Simulation summary

r²SCAN predicts that Hg2Cd2ZnTe5 (space group I-4m2) has an atomic volume of 34 Å³/atom.
r²SCAN predicts that Sr23Ca8AgO32 (space group P4/mmm) has an atomic volume of 16 Å³/atom.
MS2 gives NaZr63 (space group Im-3m) an atomic volume of 23 Å³/atom.
r²SCAN+rVV10 predicts that Cu2In2SeS3 (space group C2) has an atomic volume of 22 Å³/atom.
r²SCAN+rVV10 predicts that cubic caesium hexafluoroaluminate has an atomic volume of 19 Å³/atom. Measurements on it find a volume of 20.26 Å³/atom (diffraction).
r²SCAN+rVV10 predicts that Sr2CaZr3O9 (space group P4/mmm) has an atomic volume of 14 Å³/atom.
HSE06+D3 predicts that Zn4Te3Se (space group Pmm2) has an atomic volume of 26 Å³/atom.
r²SCAN gives Ba2GeS4 (space group Pnma) an atomic volume of 28 Å³/atom. When Ba2GeS4 (Pnma) is measured, the volume is 26.92 Å³/atom (diffraction).